Simulation summary

## barium nickel trioxide in P63mc, +2% equibiaxial strain in (0001)
GGA-PBEsol results
remark: without LO-TO splitting
maximum zone-center phonon frequency (no LO-TO splitting): 634 cm^-1

## Cs2KMoF6 in Fm-3m
HSE results
remark: without LO-TO splitting
maximum zone-center phonon frequency (no LO-TO splitting): 524 cm^-1

## GeSiS2Se2 in C2
r²SCAN results
remark: without LO-TO splitting
maximum zone-center phonon frequency (no LO-TO splitting): 517 cm^-1

## InGa4AlP6 in P3m1
r²SCAN results
remark: without LO-TO splitting
maximum zone-center phonon frequency (no LO-TO splitting): 452 cm^-1

## 1T-PtS2 in P-3m1, -1.5% biaxial strain in the (10-10) plane
GFN1-xTB (tight binding) results
remark: without LO-TO splitting
maximum zone-center phonon frequency (no LO-TO splitting): 322 cm^-1
experiment: PtS2 (P-3m1): highest zone-centre phonon = 343 cm⁻¹ (film, Raman)

## CuInTe2 in I-42d, -3% uniaxial strain along [100], other dimensions held
GGA-PBEsol results
remark: without LO-TO splitting
maximum zone-center phonon frequency (no LO-TO splitting): 195 cm^-1

## Ga3AlAsSb2P in Pm
PET-OMAD-S (machine-learned potential) results
remark: without LO-TO splitting
maximum zone-center phonon frequency (no LO-TO splitting): 397 cm^-1

## Ag3AlIn2Te6 in C2
GGA-PBEsol results
remark: without LO-TO splitting
maximum zone-center phonon frequency (no LO-TO splitting): 305 cm^-1

## Ti2N2S in P-3m1
GGA-PBEsol results
remark: without LO-TO splitting
maximum zone-center phonon frequency (no LO-TO splitting): 618 cm^-1

## MgZrZn2 in Amm2
GGA-PBEsol results
remark: without LO-TO splitting
maximum zone-center phonon frequency (no LO-TO splitting): 252 cm^-1

## ZrHf2Se4Te2 in P3m1
r2SCAN+D3(BJ) results
remark: without LO-TO splitting
maximum zone-center phonon frequency (no LO-TO splitting): 251 cm^-1

## AgScSe2 in I-42d
PET-MAD-S 1.6 (machine-learned potential) results
remark: without LO-TO splitting
maximum zone-center phonon frequency (no LO-TO splitting): 270 cm^-1

## Sr2MgSb2 in Cmc21, -0.8% uniaxial strain along [001]
r²SCAN results
remark: without LO-TO splitting
maximum zone-center phonon frequency (no LO-TO splitting): 253 cm^-1

## YZrGe in P4/nmm
PET-OMAD-S (machine-learned potential) results
remark: without LO-TO splitting
maximum zone-center phonon frequency (no LO-TO splitting): 225 cm^-1

## LaLu3O6 in Pmn21, +1% equibiaxial strain in (100)
GGA-PBEsol results
remark: without LO-TO splitting
maximum zone-center phonon frequency (no LO-TO splitting): 582 cm^-1

## Ba2LuPO6 in Fm-3m, +0.8% biaxial strain in the (001) plane
optPBE-vdW results
remark: without LO-TO splitting
maximum zone-center phonon frequency (no LO-TO splitting): 706 cm^-1